Calculated properties

- WMoGeSi3 in Cm: PET-MAD-S 1.6 (machine-learned potential) bulk modulus 187 GPa
- orthorhombic PdS2: rev-vdW-DF2 average volume per atom 18.9 A^3/atom [measured: volume = 18.99 Å³/atom (diffraction)]
- GdInO3 in C2/m: PBE ΔE_f -2.44 eV atom⁻¹
- 2H-CdI2, ultrathin sheet, 3-layer: MS2 VBM depth below vacuum 6.48 eV
- YAl2N3 in Cmc21, (110)-oriented surface, t_film = 15.0 Å: PBEsol VBM depth below vacuum 3.80 eV
- InGaAlP3 in Cm: PBE0@PBE theoretical band gap E_g 2.90 eV
- TiTaNb2C4 in P4mm, (110)-oriented surface, t_film = 11.1 Å: PBEsol vacuum work function 3.75 eV
- ThCr2Si2-type LaPd2As2, La_{i}[0], relative to the pure elements, supercell of 25 atoms: PBEsol (remark: doubtful: it includes the strain energy of another functional's geometry) formation energy 2.37 eV
- CoAg in R-3m, (11-20) surface, 5.4 Å film: MACE-MPA-0 (machine-learned potential) surface energy per unit area 1.02 J/m^2
- Ba2AlAs, (010) surface slab, ~8 Å thick, indexed on the ordered crystal's axes: LDA average DOS within approximately ±0.2 eV of the Fermi level 0.931 states/eV per atom
- NiClBr in R3m, ultrathin sheet, 2-layer: HSE06 (remark: doubtful) VBM depth below vacuum 6.79 eV
- La3Sc in Pm-3m: LDA (remark: doubtful) enthalpy of mixing ΔH_mix with respect to pure Fm-3m lanthanum and Fm-3m scandium 18.75 meV/atom